Simulation summary

At the HSE06 level, tetragonal Cd$_{4}$Sb$_{2}$S (I4/mmm, #139) (remark: doubtful: it includes the strain energy of another functional's geometry) shows a formation enthalpy of 0.03 eV per atom. At the r2SCAN level, orthorhombic AgCd$_{2}$GaS$_{4}$ (Pmn2$_{1}$, #31) shows a lattice parameter along the a axis of 8.176 Å, a b of 6.928 Å, a lattice parameter c of 6.635 Å, a calculated density of 4.690 g/cc, an average nearest-neighbor distance ⟨d$_{NN}$⟩ of 2.380 Å and a min. S–1NN distance of 2.282 Å. In experiments on AgCd2GaS4 (Pmn21), a = 8.139, b = 6.939, c = 6.601 Å (293 K, diffraction, on the paper's own axes) and the density is 4.726 g/cm³ (orthorhombic, X-ray density). At the PBEsol level, HfGeO4 (Pmmn) (on the lattice of HfTiO4) shows a m$_{e}$* of 0.24 mₑ. At the PET-OMat-S (machine-learned potential) level, cubic MgIrNiGa (F$\bar{4}$3m, #216) shows a formation enthalpy of -0.39 eV per atom. At the HSE06 level, tetragonal sodium bismuth sulfide (I4$_{1}$/amd, #141) shows a theoretical electronic band gap of 1.24 eV. As measured, NaBiS2 (alloy, Fm-3m) has a band gap of 1.4 eV (nanostructure, optical absorption). According to PBEsol, orthorhombic Ga$_{5}$SeS$_{4}$ (Immm, #71) has a compression modulus of 75 GPa. At the PET-OMat-S (machine-learned potential) level, tetragonal Pt$_{3}$PdFe$_{4}$ (P4mm, #99) shows a frequency of the lowest Γ-point optical mode (negative values denote imaginary frequencies) of 40.32 cm^-1. At the PBEsol level, tetragonal Sr$_{3}$CaZr$_{4}$O$_{12}$ (P$\bar{4}$2m, #111) shows a m$_{e}$* of 0.76 mₑ.